{"formula": "CsScI4", "sg": "Cmmm", "xc": "DFT-PBEsol", "remark": "doubtful", "hole effective mass (harmonic mean over directions) [m0]": 0.777}
{"formula": "Ca3WO6", "sg": "R-3", "case": "at 4 GPa", "xc": "PBE0@PBE", "calculated minimum direct band gap [eV]": 5.997}
{"formula": "In2Y3Al3N8", "sg": "Pm", "xc": "DFT-PBEsol", "remark": "doubtful: it includes the strain energy of another functional's geometry", "E_form [eV per atom]": -1.26}
{"formula": "SiO2", "sg": "P6322", "case": "+1.2% biaxial strain in the (0001) plane", "experimental value": "unstrained SiO2 (P42/mnm): optical gap = 8.75 eV (single crystal, 290 K, optical absorption threshold)", "xc": "HSE06@PBE", "calculated minimum direct band gap [eV]": 7.236}
{"formula": "LaFe9P5", "sg": "P63/mmc", "xc": "DFT-PBE", "maximum atom-resolved spin moment [Bohr magnetons]": 1.750}
{"formula": "HfSn3O8", "sg": "Cmmm", "case": "on the lattice of HfTi3O8", "xc": "DFT-HSE06", "calculated minimum direct band gap [eV]": 5.171}
{"formula": "ZrO2", "sg": "C2/m", "experimental value": "ZrO2 (phase not stated): static permittivity = 25", "xc": "DFT-PBEsol", "static dielectric constant": 15.2}
{"formula": "KMgSb", "sg": "P4/nmm", "xc": "PW91", "remark": "doubtful", "hole effective mass (harmonic mean over directions) [m0]": 0.525}
{"formula": "rock salt YSe", "sg": "Fm-3m", "experimental value": "volume = 23.19 Å³/atom (diffraction)", "xc": "DFT (LDA)", "cell volume per atom [Å³ per atom]": 22.4}
{"formula": "AuCu3-type ScIn3", "xc": "PET-OMAD-S (machine-learned potential)", "E_form [eV per atom]": -0.37}
{"formula": "ε-TiH2", "sg": "I4/mmm", "experimental value": "bulk modulus = 142 GPa (powder, synchrotron X-ray diffraction to 90 GPa)", "xc": "SevenNet-l3i5 (machine-learned potential)", "incompressibility [GPa]": 160}
{"formula": "zinc blende CdTe", "sg": "F-43m", "case": "+1.6% uniaxial strain along [001]", "xc": "PW91", "minimum optical phonon frequency ω_min at the Γ point (imaginary modes negative) [cm-1]": 130.2}
{"formula": "PtRuGeSi", "sg": "Pm", "xc": "SevenNet-l3i5 (machine-learned potential)", "arithmetic mean of the Voigt and Reuss shear moduli [GPa]": 41.88, "polycrystalline Young's modulus (Hill) [GPa]": 116.0}
{"formula": "Ir5Sn7", "sg": "I4mm", "case": "-4.5% biaxial strain in the (001) plane, other dimensions held", "xc": "DFT-PBE", "calculated energy gap [eV]": 0.00}
{"formula": "HfGeO4", "sg": "Cmmm", "xc": "vdW-DF-cx", "me* [m0]": 0.34}
{"formula": "GeSb", "sg": "Fm-3m", "case": "+3% biaxial strain in the (001) plane, other dimensions held", "xc": "PET-OMAD-S (machine-learned potential)", "elastic strain energy [meV/atom]": 21.75, "mean in-plane stress σ∥ (positive = tensile) [GPa]": 4.202}